{"formula": "KAsSeTe", "sg": "R3m, No. 160", "xc": "DFT (LDA)", "mean electron effective mass [electron masses]": 0.12}
{"formula": "CdMg2ZnS4", "sg": "P3m1, No. 156", "xc": "DFT-r2SCAN", "hole mass (harmonic mean over directions) [m_e]": 0.605, "shear modulus (Hill average) [GPa]": 21.61, "Young's modulus (Hill average) [GPa]": 58.21, "elastic constant C11 [GPa]": 92.58, "elastic constant C12 [GPa]": 50.41}
{"formula": "β-PbO", "sg": "Pbcm, No. 57", "case": "at 3 GPa", "xc": "r²SCAN+rVV10", "volume [Å³ per atom]": 17.7, "experimental value": "PbO (Pbcm) at ambient pressure: volume 19.22 Å³/atom (diffraction)"}
{"formula": "Mn4SnSb3", "sg": "P-6m2, No. 187", "case": "spins parallel", "xc": "DFT-PBEsol", "volume [Å³ per atom]": 18.7}
{"formula": "AgAuCdSiS4", "sg": "I-4, No. 82", "xc": "GAM", "volume [Å³ per atom]": 23.6}
{"formula": "Ge2Si7C", "sg": "R3m", "xc": "PET-OMat-S (machine-learned potential)", "shear modulus (Hill average) [GPa]": 57.74, "Young's modulus (Hill average) [GPa]": 141.4, "elastic constant C11 [GPa]": 159.4, "elastic constant C12 [GPa]": 45.50, "elastic constant C13 [GPa]": 41.61, "elastic constant C33 [GPa]": 196.9}
{"formula": "Sr2PdPt5Al4", "sg": "Cmmm", "xc": "DFT-HSE06", "volume [Å³ per atom]": 18.2}
{"formula": "PtTl2F6", "sg": "P-3m1, No. 164", "case": "-1.5% uniaxial strain along [1-100]", "xc": "DFT-HSE06", "calculated smallest direct gap [eV]": 3.910, "median energy of the optical transitions [eV]": 8.548}
{"formula": "LiTaO2", "sg": "P63/mmc", "xc": "rMGGAC", "hole mass (harmonic mean over directions) [m_e]": 0.685}
{"formula": "Ga2AlAs3", "sg": "Cmc21, No. 36", "case": "Cmc21 order with 33% unlike pairs", "xc": "DFT-r2SCAN", "mean electron effective mass [electron masses]": 0.18}
{"formula": "BaZn2Si2O7", "sg": "Cmcm, No. 63", "case": "+3% shear strain between [100] and [001]", "xc": "DFT-PBEsol", "hole mass (harmonic mean over directions) [m_e]": 2.522, "median energy of the optical transitions [eV]": 10.79, "energy relative to the unstrained cell [meV/atom]": 1.980, "shear stress [GPa]": 1.506}
{"formula": "MoCoPt2", "sg": "Pmm2, No. 25", "case": "spins up-down-up-down", "xc": "DFT-PBEsol", "density of states within about 0.4 eV of the Fermi level [states/eV per atom]": 1.072, "largest spin moment on one atom [μB]": 1.659, "energy relative to the parallel start [meV per Co atom]": 31.17}
{"formula": "Sn4H6Cl10Si4", "sg": "P-1", "xc": "rVV10", "lowest optical phonon at the zone centre (negative if imaginary) [cm⁻¹]": 34.05}
{"formula": "Sc5CuSe6S2", "sg": "R3m, No. 160", "case": "+1% biaxial strain in the (0001) plane", "xc": "DFT-r2SCAN", "energy relative to the unstrained cell [meV/atom]": 1.495, "mean in-plane stress, positive in tension [GPa]": 1.056}
{"formula": "LuFeNO", "sg": "P4/mmm, No. 123", "case": "spins up-down-up-down", "xc": "rev-vdW-DF2", "density of states within about 0.4 eV of the Fermi level [states/eV per atom]": 0.709, "largest spin moment on one atom [μB]": 3.310, "energy relative to the parallel start [meV per Fe atom]": 83.62}
{"formula": "Cd3ZnSTeSe2", "sg": "Amm2", "xc": "DFT-HSE06", "volume [Å³ per atom]": 28.0}
{"formula": "LiLa2TaO6", "sg": "P21/c", "case": "at 6 GPa", "xc": "vdW-DF-C09", "mean electron effective mass [electron masses]": 1.92}
{"formula": "Mo4GeC2P", "sg": "P-6m2", "xc": "vdW-DF-cx", "calculated band gap [eV]": 0.00}
{"formula": "B2PN", "sg": "I-42d, No. 122", "xc": "DFT-HSE06", "calculated band gap [eV]": 3.33}
{"formula": "C7H3ClN2O2", "sg": "P-1, No. 2", "xc": "HSE06+D3", "calculated band gap [eV]": 3.88}
{"formula": "K4SnPb3Br12", "sg": "I4/m, No. 87", "xc": "DFT-r2SCAN", "calculated smallest direct gap [eV]": 1.899}
{"formula": "SrCaMg2Zn2Ge4", "sg": "C222, No. 21", "case": "+2% uniaxial strain along [001], other dimensions held", "xc": "DFT-r2SCAN", "energy relative to the unstrained cell [meV/atom]": 2.107, "uniaxial stress, positive in tension [GPa]": 1.734}
{"formula": "RuCoNi2", "sg": "Imm2, No. 44", "case": "+1.5% uniaxial strain along [001]", "xc": "DFT-PBEsol", "calculated band gap [eV]": 0.00}
{"formula": "RhCuF6", "sg": "Cm, No. 8", "xc": "DFT-HSE06", "remark": "doubtful: it includes the strain energy of another functional's geometry", "energy relative to the C2/m order with 100% unlike pairs [meV/atom]": 93.94}